DFT results

compound  symmetry  case  functional  remark  result  observed
ordered In0.4Al0.6Sb  I-4m2  (1 0 0) surface, 8.9 Å thick layer  HISS  -  calculated smallest direct gap 1.736 eV  -
InPS2Se2  C2  (100) surface, 5.9 Å film  LDA  -  calculated smallest direct gap 1.139 eV  -
NiAs-type ScTe  P6_3/mmc  Hf_Sc center, substitution level 1/24  r2SCAN+SOC  -  density of states within about 0.4 eV of the Fermi level 0.757 states/eV per atom  -
ZnGa2SnN4  Pmm2  V substituting for Sn, 1 in 4  HSE  doubtful: it includes the strain energy of another functional's geometry  substitution energy -2.5 eV  -
Be2Hf  P6/mmm  -  LDA  -  density of states within about 0.4 eV of the Fermi level 0.578 states/eV per atom  -
half-Heusler TiIrAs  -  -  GGA-PBEsol  doubtful  mean electron effective mass 0.25 m_e  -
La2H5  I4_1/amd  (1 1 0) surface, 5.8 Å thick layer  HSE  -  calculated band gap 0.0 eV  -
Sr3AuSn3  P-1  -  GGA-PBEsol  -  density of states within about 0.4 eV of the Fermi level 0.338 states/eV per atom  -
BaMg3  P6_3/mmc  (0001) surface, 8.1 Å thick layer  LDA  doubtful  density of states within about 0.2 eV of the Fermi level 1.100 states/eV per atom  -
Mg7YZn5  Cm  neutral Vac_Zn center (12-fold site), 26-atom cell, μi = μi(pure element)  r2SCAN-L  doubtful: it includes the strain energy of another functional's geometry  formation energy 1.2 eV  -
Ta2Au  Fmmm  (1 0 0) surface, 9.1 Å thick layer  HSE  -  work function 3.9 eV  -
Ti5Ru  P4/mmm  (1 1 0) surface, 4.3 Å thick layer  GGA-PBEsol  -  work function 4.2 eV  -
3C-SiC  F-43m  Au_Si center, substitution level 1/27  LDA  doubtful  net spin moment of the cell 0.002 μB; largest spin moment on one atom 0.000 μB  -
ordered Sc0.25In0.25Al0.5N  Pmm2  -  PBEsol+U  -  calculated widest gap near the Fermi level 1.621 eV; calculated gap between filled and empty levels 1.621 eV  -
CdGeN2  I-42d  (1 1 0) surface, 8.6 Å thick layer  r2SCAN+D3(BJ)  -  electron affinity 4.5 eV  -
La2Pd2PAsO2  P4mm  Sn_As center, substitution level 1/4  PET-OMat-S (machine-learned potential)  -  substitution energy 0.1 eV  -
La4CoSb2  Cmmm  -  HSE  -  transverse speed of sound in a polycrystal 1.451 km/s; elastic Debye temperature 157.3 K  -
RuPtNi2Al2  P4mm  neutral Al_Ni center (13-fold site), 24 atoms/cell  AM05  -  density of states within about 0.4 eV of the Fermi level 0.772 states/eV per atom  -
BaNi3P2  C2/m  (1 0 0) surface, 19.8 Å thick layer  GGA-PBEsol  -  surface energy 1.2 J/m2  -
In2AlPAs2  I-4m2  (1 0 0) surface, 4.2 Å thick layer  SCAN+rVV10  -  electron affinity 3.6 eV  -
NiRhF6  R-3  -  r²SCAN  -  largest spin moment on one atom 1.806 μB  -
Cs4BeP2  R-3m  -  r²SCAN  -  calculated band gap 1.4 eV  -
KAgSe  P4/nmm  -  r²SCAN  -  volume 26 Å³/atom  volume 25.84 Å³/atom (diffraction)
ordered Ta0.5Nb0.5Mo  Pmmm  neutral Ta_Mo center (next to 4 Mo and 4 Nb), 32-atom cell, μi = μi(pure element)  r²SCAN  -  formation energy 0.0 eV  -